Calculated properties

r²SCAN+rVV10 gives Ag$_2$HfO$_5$Si in No. 14 a mass density of 7.41 g/cm^3, an E$_{hull}$ (compound itself excluded from the hull) of 43 meV atom⁻¹ and an E$_{coh}$ per atom of 5.91 eV/atom.

r2SCAN gives Lu3SnB in Pm-3m a net spin moment of 0.00 Bohr magnetons per atom.

r²SCAN+rVV10 predicts that Cr2SnSe5 in Cmc21 has an E$_f$ of -0.68 eV/atom.

HSE06 gives Co$_2$GeS$_4$ in No. 31 a calculated lowest direct bandgap of 2.94 eV.

r²SCAN+rVV10 gives IrSbScTe$_5$ in No. 1 a cell volume per atom of 28.3 Å³ per atom.

r2SCAN gives the B$_2$Ba$_2$F$_{14}$Si (10-14) surface in No. 146 a γ$_{surf}$ of 0.34 J/m^2.

r2SCAN predicts that the CuS$_2$Y (102) surface in No. 14 has a γ$_{surf}$ of 0.50 J/m^2.

r²SCAN+rVV10 predicts that BiO$_2$SbSe in No. 107 has a calculated bandgap of 1.40 eV.

r²SCAN+rVV10 predicts that the (20-21) surface of GaSn4Sb in P63mc has a γ$_{surf}$ of 0.68 J/m^2.

AMSET (on r²SCAN's bands) predicts that ordered Hg$_{0.2}$Cd$_{0.8}$Te in No. 160 has a μ$_e$ in the photovoltaic cell of 1163.9 cm² V⁻¹ s⁻¹ and a hole mobility μ$_p$ in the solar cell of 69.5 cm² V⁻¹ s⁻¹.

r2SCAN predicts that V2CuSn in P4/nmm has a net spin moment of 0.00 Bohr magnetons per atom.

r2SCAN predicts that CaMoO$_5$Sr in No. 14 has a cell volume per atom of 14.0 Å³ per atom.

r²SCAN+rVV10 predicts that Ta2VBi in P4/nmm has a largest local moment of 1.35 μ_B, a spontaneous magnetization of 0.00 T, an abs((N_↑ − N_↓)/(N_↑ + N_↓)) at E$_F$ of 0.00 % and a magnetic energy difference ΔE = E$_{other}$ − E$_{FM}$ (lowest-energy other order) of -56 meV per magnetic atom.

r2SCAN gives paramelaconite (Cu$_4$O$_3$) a largest local moment of 0.57 μ_B, a spontaneous magnetization of 0.00 T and a magnetic energy difference ΔE = E$_{other}$ − E$_{FM}$ (lowest-energy other order) of -30.1 meV per magnetic atom. When it is measured, the ordered moment is 0.46 μB (for Cu, on Cu²⁺, the only magnetic site, by neutron diffraction, on a natural single crystal).

r2SCAN gives the B$_6$Be$_{13}$C$_2$Si$_3$ (100) surface in No. 217 a γ$_{surf}$ of 3.23 J/m^2.

r2SCAN gives C$_3$N$_4$Ti$_8$ in No. 12 a modulus of elasticity in shear of 182 GPa and a tensile modulus of 442 GPa.

PBEsol gives CuSi$_2$V in No. 129 a cell volume per atom of 12.4 Å³ per atom.

r2SCAN gives La$_3$PtRh$_2$ in No. 63 an E$_f$ of -0.95 eV/atom.

r2SCAN gives the N$_5$Ti$_2$V$_3$ (101) surface in No. 12 a vacuum work function of 3.03 eV.

r2SCAN predicts that N$_5$Ta$_2$V in No. 61 has a calculated lowest direct bandgap of 1.22 eV.

r2SCAN predicts that CaMgMnP$_2$ in No. 156 has a bulk modulus B of 63 GPa.

r²SCAN+U predicts that CrHoO$_4$ in No. 141 (remark: 4f moments left out) has a net spin moment of 0.17 Bohr magnetons per atom.

r2SCAN gives Cu$_2$Rb$_3$Se$_8$Ti$_3$Tl in No. 166 a cell volume per atom of 24.4 Å³ per atom.

r2SCAN predicts that BiCaNa in No. 129 has a modulus of elasticity in shear of 22 GPa and a tensile modulus of 54 GPa.

r2SCAN gives InPd$_2$Ti$_2$ in No. 127 a cell volume per atom of 16.9 Å³ per atom.

r2SCAN gives ordered W$_{0.5}$Mo$_{0.5}$N$_2$ in No. 187 a mass density of 9.80 g/cm^3.

r²SCAN+rVV10 gives MoO$_6$Sn$_3$ in No. 7 a mass density of 5.84 g/cm^3 and an E$_{coh}$ per atom of 4.62 eV/atom.

r2SCAN predicts that CoSc$_2$Zr in No. 63 has an E$_f$ of -0.12 eV/atom.

r²SCAN+U predicts that CrMoO$_6$Ti in No. 113 has an E$_f$ of -2.53 eV/atom.

r2SCAN predicts that MoN$_5$Ti$_3$ in No. 51 has a net spin moment of 0.00 Bohr magnetons per atom.

PBEsol+DMFT at 600 K with a fixed double counting, paramagnetic gives CoHf$_2$Mn$_3$ in No. 194 (double counting: fixed, bands: pbesol, kelvin: 600) a paramagnetic DMFT band gap of 0.0 eV, a DMFT mass renormalization of 3.04, a DMFT Sommerfeld coefficient per mole of formula units of 76.1 mJ/(mol K²), a DMFT local moment m$_{loc}$ on long timescales of 1.78 μ_B and an instantaneous local moment (DFT+DMFT) of 2.65 μ_B.

r²SCAN+rVV10 predicts that the (111) surface of ZnGeSb2 in P21/c has a γ$_{surf}$ of 0.44 J/m^2.